First-principles data

r²SCAN gives ScZr3S (Pm-3m) a volume per atom of 23.2 Å3/atom. PET-OMat-S (machine-learned potential) predicts that Y2Zr2N3 (C2/m) has a volume per atom of 15.6 Å3/atom. PET-MAD-S 1.6 (machine-learned potential) predicts that Zn2SnSeS3 (Cm) has a volume per atom of 23.2 Å3/atom. PBEsol gives VAl5 (P6_322) a volume per atom of 15.0 Å3/atom. PBEsol gives LaTaO4 (P2/c) a volume per atom of 13.6 Å3/atom. As measured, LaTaO4 (Cmc21) has a volume of 13.63 Å³/atom (diffraction). SCAN+rVV10 gives 9R-BaGeO3 (R-3m) a volume per atom of 12.9 Å3/atom. MACE-MPA-0 (machine-learned potential) predicts that Fe3Pt6Mn2Ni (C2/m) (remark: not the ground state) has a volume per atom of 14.2 Å3/atom. PET-OMat-S (machine-learned potential) predicts that Ti2Co3NiSiGe3 (P1) has a volume per atom of 13.8 Å3/atom. EAM (force field) predicts that TiTaMo4 (Cmmm) has a volume per atom of 16.2 Å3/atom. PET-OMat-S (machine-learned potential) gives La2Y6Ge3Se5 (R-3m) a volume per atom of 26.2 Å3/atom. r²SCAN+rVV10 predicts that BaSr3Rh4Co4Sn8 (I4mm) has a volume per atom of 21.1 Å3/atom. PBEsol predicts that In4Sn5 (C2/m) has a volume per atom of 26.1 Å3/atom. PBEsol predicts that InGa3BNP4 (Cm) has a volume per atom of 17.2 Å3/atom. r²SCAN predicts that bcc Au has a volume per atom of 17.6 Å3/atom. Measurements on Au (Fm-3m) find a volume of 16.88 Å³/atom (293 K, diffraction). PET-MAD-S 1.6 (machine-learned potential) predicts that AgGaTe2 (R3m) has a volume per atom of 31.4 Å3/atom. In the lab, AgGaTe2 (I-42d) shows a volume of 29.51 Å³/atom (diffraction). r²SCAN gives Ni6In2Sn3Sb (Pmm2) a volume per atom of 17.1 Å3/atom. PBEsol predicts that SrTiO3 (P2_1/m) has a volume per atom of 16.2 Å3/atom. Experimentally, SrTiO3 (Pm-3m) has a volume of 11.91 Å³/atom (diffraction). PBEsol gives GaAl3N3As (Pm) a volume per atom of 13.2 Å3/atom. CHGNet 0.3.0 (machine-learned potential) predicts that Mn3Pt (Pm-3m) has a volume per atom of 12.1 Å3/atom. EAM (force field) predicts that Ti2CoPd (Cmmm) has a volume per atom of 15.4 Å3/atom. EAM (force field) predicts that Zr3TaW8 (P3m1) has a volume per atom of 18.3 Å3/atom. r²SCAN+D3(BJ) predicts that ZrTi2N4 (Cmcm) has a volume per atom of 10.3 Å3/atom. PBEsol gives MgPb2Sn2S5 (R3m) a volume per atom of 23.3 Å3/atom. HISS gives Lu12AsPS8 (Amm2) a volume per atom of 20.5 Å3/atom.